DFT results

brannerite-type zinc metavanadate
functional: r2SCAN+rVV10
bulk elastic modulus: 103 GPa
experiment: bulk modulus = 129 GPa (monoclinic ambient phase, 300 K, high-pressure synchrotron powder XRD)

TmMgZn4 in F-43m
functional: r2SCAN
bulk elastic modulus: 78 GPa

LiLuS2 in R-3m
functional: r2SCAN
bulk elastic modulus: 54 GPa

chalcopyrite zinc silicon arsenide
functional: r2SCAN
bulk elastic modulus: 77 GPa

RhCuBe2 in No. 225
functional: r2SCAN
bulk elastic modulus: 192 GPa

CaYbF4 in No. 129
functional: r2SCAN
bulk elastic modulus: 90 GPa

KAlSiS4 in I-4
functional: r2SCAN
bulk elastic modulus: 28 GPa

thallium(I) chlorate in No. 160, spin polarisation off
functional: r2SCAN+rVV10
bulk elastic modulus: 30 GPa

Ca3AsN in Pnma
functional: r2SCAN
bulk elastic modulus: 65 GPa

CaPoF6 in R-3
functional: r2SCAN+rVV10
bulk elastic modulus: 18 GPa

Nb6GaTe in No. 200
functional: PBEsol
bulk elastic modulus: 182 GPa

TbTa2SbO8 in C2
functional: r2SCAN
bulk elastic modulus: 145 GPa

KICl2 in Pbca
functional: r2SCAN+rVV10
bulk elastic modulus: 14 GPa